Formula & Symmetry & Case & measured & Theory & Remark & Result \\
\hline
Cs2PdBiSb & Amm2 & 1 + 1 superlattice & - & SevenNet-0+D3(BJ) (machine-learned potential) & - & highest Γ-point phonon frequency of the simulation cell 194.9 cm^-1 \\
LiCuGeSe3 & P1, no. 1 & 1/1 superlattice & - & PBEsol & - & V/N 22.1 Å³/atom \\
Ca4Pt4ZnCd & Pmmn & 2 + 2 superlattice & - & PET-OMAD-S (machine-learned potential) & - & Hill-averaged shear modulus GH 32.68 GPa; isotropic Young's modulus in the Voigt–Reuss–Hill (VRH) scheme 86.68 GPa; Hill-averaged Poisson ratio 0.326; polycrystalline longitudinal sound velocity 3.791 km s⁻¹; shear sound speed (polycrystalline) 1.926 km s⁻¹; θD^el 232.6 K \\
HfZrRh2Pd2Ag2 & Pmmm, no. 47 & 1/1 superlattice & - & SCAN & - & R(589 nm) 59.72 %; refractive index at a wavelength of 589 nm 5.767; optical constant k at λ = 589 nm 3.387; refractive index at a wavelength of 193 nm 1.176; optical constant k at λ = 193 nm 2.051 \\
TiVB2 & P21/c, no. 14 & 2/2 superlattice & - & MACE-MPA-0 (machine-learned potential) & - & formation energy from the elements -0.83 eV/atom \\
PbAt2 & - & 2D sheet & - & HSE06 & - & calculated smallest valence-to-conduction band gap at the same k-point 3.116 eV \\
Ti2Ru3Bi2 & R3m & - & - & MACE-MPA-0 (machine-learned potential) & - & V/N 17.9 Å³/atom \\
zinc metasilicate (ZnSiO3) & R3c, no. 161 & - & - & SevenNet-0 (machine-learned potential) & - & Hill-averaged shear modulus GH 118.0 GPa; isotropic Young's modulus in the Voigt–Reuss–Hill (VRH) scheme 299.2 GPa; elastic stiffness constant C11 438.5 GPa; elastic stiffness constant C12 186.6 GPa; elastic stiffness constant C13 100.3 GPa; elastic stiffness constant C33 325.9 GPa \\
Co4Ag & R-3m & - & - & PBEsol & - & ρ 9.672 g/cm3; average nearest-neighbor distance 2.432 Å; cell parameter a 2.556 Å; unit-cell edge length c 31.27 Å; Ag–neighbour distance averaged over the 12 closest atoms 2.652 Å \\
K6OSeS & P3m1, no. 156 & 1/1 superlattice & - & r2SCAN & - & calculated E_gap 2.24 eV \\
MoSi & Pnma & - & - & r2SCAN & doubtful: the average over energy may be far from the value at the Fermi level itself, and can even change the other way & mean density of states in a window of roughly ±0.4 eV centred on EF 0.404 states/eV per atom \\
CsLuTe2 & R-3m, no. 166 & - & - & r2SCAN & - & V/N 38.4 Å³/atom \\
ZrNbC & P3m1, no. 156 & 3/3 superlattice & - & LDA & - & mean density of states in a window of roughly ±0.4 eV centred on EF 0.793 states/eV per atom \\
L12 TaRh3 & - & - & volume 14.38 Å³/atom (diffraction) & r2SCAN & - & V/N 14.4 Å³/atom \\
silicon phosphide (SiP) & - & 2D sheet, bilayer, 0° twist, P atop P & - & HSE06+D3 & - & calculated smallest valence-to-conduction band gap at the same k-point 2.788 eV; adhesion energy between the two layers 0.153 J m⁻² \\
LaYIr2As2 & Pmm2 & 2 + 2 superlattice & - & PBEsol & - & V/N 20.7 Å³/atom \\
CaNi2GeSi & P4/nmm, no. 129 & - & - & optB86b-vdW & - & mean density of states in a window of roughly ±0.4 eV centred on EF 0.569 states/eV per atom \\
MgCdGe2P4 & R3m, no. 160 & 1/1 superlattice & - & PBEsol & - & mean density of states in a window of roughly ±0.4 eV centred on EF 0.235 states/eV per atom \\
VPdIr4 & C2/m & - & - & PBEsol & - & mean density of states in a window of roughly ±0.4 eV centred on EF 1.028 states/eV per atom \\
Hf3Sn & Pm-3n, no. 223 & - & - & PET-OMat-S (machine-learned potential) & - & formation energy from the elements -0.21 eV/atom \\
KRbGd2Se2S2 & Pm, no. 6 & 2/2 superlattice & - & PBEsol & - & ρ 4.905 g/cm3; average nearest-neighbor distance 2.916 Å; cell parameter a 7.949 Å; b-axis length 4.130 Å; unit-cell edge length c 14.11 Å; angle between the a and c axes of the conventional cell 104.9 ° \\
Pd2Pt2NiCu3 & P4mm, no. 99 & 1/1 superlattice & - & HSE06 & - & mean density of states in a window of roughly ±0.4 eV centred on EF 0.365 states/eV per atom; near-EF spin polarization -15.61 %; largest on-site spin moment 1.339 Bohr magnetons \\
ScCu2Ga3 & P6/mmm, no. 191 & - & - & PET-OMAD-S (machine-learned potential) & - & incompressibility 98 GPa \\
Cr6CoRh & P-4m2 & 2 + 2 superlattice & - & r2SCAN & doubtful & ρ 8.232 g/cm3; average nearest-neighbor distance 2.310 Å; cell parameter a 4.569 Å; unit-cell edge length c 9.156 Å; Rh–neighbour distance averaged over the 12 closest atoms 2.586 Å; Co–neighbour distance averaged over the 12 closest atoms 2.527 Å \\
Sr2AlInBi4 & Pmma, no. 51 & 2/2 superlattice & - & PBEsol & - & incompressibility 43 GPa \\
MgCdTeSe & P4/mmm & 1 + 1 superlattice & - & SCAN & - & V/N 24.5 Å³/atom \\
MoSi2-type Ti2Zn & I4/mmm & - & - & r2SCAN & - & V/N 16.1 Å³/atom \\
HfWSi & Pnma, no. 62 & - & - & r2SCAN+rVV10 & - & V/N 16.3 Å³/atom \\
Te2As2S & - & sheet, two layers, parallel, Te over S & - & rVV10 & - & ionization energy 5.07 eV \\
TiRhCu2Ni2 & Imm2 & 1 + 1 superlattice & - & PBEsol & - & calculated E_gap 0.00 eV \\
MgAl2Se4 & P-42m & - & - & HSE06 & - & formation energy from the elements -1.13 eV/atom \\
Co3Pt & I4/mmm, no. 139 & - & - & MACE-MPA-0 (machine-learned potential) & - & formation energy from the elements -0.06 eV/atom \\